Calculated properties

rock-salt RbH (Fm-3m), +1.5% biaxial strain in the (001) plane; vdW-DF-cx; mean atomic volume 27.7 A^3/atom; vs expt.: unstrained RbH (Fm-3m): volume 27.35 Å³/atom (298 K, diffraction)
Ag2BiSn (P-6m2); PET-MAD-S 1.6 (machine-learned potential); elastic modulus C44 1.73 GPa; Poisson's ratio (Voigt–Reuss–Hill average) 0.472; longitudinal wave velocity of the polycrystalline aggregate 2.678 km s⁻¹; transverse acoustic velocity vT in polycrystalline form 0.616 km s⁻¹; Debye temperature (elastic) 73.02 K
C1 Hf1 N2 Zr2 (I4mm); GGA-PBE; lattice parameter a 3.256 Å; lattice parameter c 13.92 Å; mass per unit volume 9.027 g/cc; mean NN distance 2.286 Å
Cl1 P1 Pb1 Sb1, ultrathin sheet; BLYP (remark: doubtful); WF 3.36 eV